First-principles data

With r2SCAN, we obtain for Pd3Ag2Cu2 (C2/m) (remark: without LO-TO splitting) a top optical phonon of 210 cm-1.
Calculations on HgSeSi (P3m1) (at 1 GPa) with rMS-RPBEl yield a volume of 22.3 Å³/atom.
Calculations on AgPtB (P-3m1) (-2% uniaxial strain along [11-20]) with PET-OMAD-S (machine-learned potential) yield an energy relative to the unstrained cell of 0.350 meV/atom and a uniaxial stress, positive in tension of -1.739 GPa.
With WC, we obtain for CrN5Zr4 (R-3m) a density of states within about 0.2 eV of the Fermi level of 0.305 states/eV per atom, a spin polarisation near the Fermi level of -14.96 % and a largest spin moment on one atom of 2.012 μB.
With HSE06, we obtain for vanadium dioxide (VO2) (I4_1/a) (cell parameters taken from NbO2) a theoretical band gap of 2.39 eV. Experiment gives unstrained VO2 (monoclinic, P21/c) a band gap of 0.7 eV (low-temperature semiconducting phase).
With r2SCAN+D3(BJ), we obtain for BrClFH3Si (Pnma) a volume of 18.2 Å³/atom.
Calculations on double perovskite CaIrO6Sr2 with PBEsol (remark: not the ground state; doubtful: differences from other cells or methods may come from unequal k-meshes, smearings or other settings) yield a largest spin moment on one atom of 1.200 μB. Experimentally, it has an ordered moment of 1.33 μB (powder, for Ir, neutron diffraction).
Calculations on Mg4Zr4NiPd7 (Cm) with PBEsol yield an energy of formation of -0.60 eV/atom.
With r2SCAN, we obtain for Si6TaV2 (C222) (-1.5% equibiaxial strain in (001)) a longest distance from Ta to its first shell of neighbours of 2.661 Å and a strain normal to the (001) plane of 0.546 %.
Calculations on ordered Li0.5Na0.5IrO3 (R3) with MACE-MPA-0 (machine-learned potential) yield an energy of formation of -1.18 eV/atom.
Calculations on PtPd2Cu6 (C2/m) with EAM (force field) yield a shear modulus (Hill average) of 38.99 GPa, a Young's modulus (Hill average) of 106.1 GPa, a Poisson's ratio (Hill average) of 0.360, a longitudinal speed of sound in a polycrystal of 3.928 km/s, a transverse speed of sound in a polycrystal of 1.836 km/s and an elastic Debye temperature of 264.5 K.
With LDA, we obtain for Cu3Hf2Ni3 (R32) (remark: doubtful: it includes the strain energy of another functional's geometry) an energy of formation of -0.35 eV/atom.